Formula	Space group	Case	Functional	Remark	Atomic volume [Å³ per atom]	observed
ZnAgCuSiSTe<sub>3</sub>	P1	(001) biaxial strain, ε = +1.6%	MACE-MPA-0 (machine-learned potential)	-	27	-
ZnMgLa<sub>2</sub>N	P4/mmm	-	DFT (PBEsol)	-	22	-
H<sub>5</sub>NCl<sub>2</sub>	Imm2	pressurized to 8 GPa	PBEsol+D3(BJ)	-	10	-
Lu3Zr	Pm-3m	-	DFT (PBEsol)	-	26	-
CsHSe	P2<sub>1</sub>/m	-	DFT-LDA	-	30	-
TiSeTe	P-3m1	-	BEEF-vdW	-	26	-
La<sub>2</sub>AsTe	R-3m	-	DFT (PBEsol)	-	31	-
L12 Rh<sub>3</sub>Ti	-	uniaxial strain ∥ [001]: -1.5%	DFT (PBEsol)	-	14	unstrained Rh3Ti (Pm-3m): volume 13.96 Å³/atom (diffraction)
CuCaAs	P6<sub>3</sub>/mmc	-	AM05	-	20	-
ordered BeMgSe<sub>1.5</sub>Te<sub>0.5</sub>	R3m	uniaxial strain ∥ [1-100]: -1%	DFT-LDA	-	22	-
Tl<sub>2</sub>Al<sub>2</sub>OSe<sub>3</sub>	P3m1	-	HSE06 hybrid DFT	-	21	-
YLaRbKTe<sub>4</sub>	P2/m	-	r2SCAN+SOC	-	39	-
AgAuSe2	C2/m	-	HISS	doubtful: it relaxed to a cell whose proportions differ from the given one's by over 8%	25	-
PtSi<sub>2</sub>	Cmce	-	PET-OMat-S (machine-learned potential)	-	16	-
AlKSeTe	I2<sub>1</sub>2<sub>1</sub>2<sub>1</sub>	uniaxial strain ∥ [010]: +1.2%	r2SCAN meta-GGA	-	33	-
Si<sub>4</sub>GeC<sub>3</sub>	Cm	-	DFT (PBEsol)	-	13	-
InSn<sub>2</sub>Au<sub>3</sub>	P-6m2	-	MS-PBEl	doubtful: it relaxed to a cell whose proportions differ from the given one's by over 8%	23	-
ordered GeS<sub>0.25</sub>Se<sub>0.25</sub>Te<sub>0.5</sub>	R3m	(0001) biaxial strain, ε = -1.5%	DFT (PBEsol)	-	23	-
Ru<sub>3</sub>Sc<sub>3</sub>Ge<sub>2</sub>Si	P-62m	-	r2SCAN meta-GGA	-	16	-
Al<sub>4</sub>Ga<sub>2</sub>La	Cmmm	-	TM	-	19	-
Au<sub>4</sub>Ti	I4/m	-	r2SCAN+rVV10	-	17	-
Pd	-	(111) biaxial strain, ε = -0.75%	GFN1-xTB (tight binding)	-	16	unstrained Pd (Fm-3m): volume 14.75 Å³/atom (diffraction)
Ta8Co2SiGe	P422	-	PET-OMat-S (machine-learned potential)	-	16	-
Mg1 Pb1 S4 Sr2	P2/m	-	mBEEF	-	25	-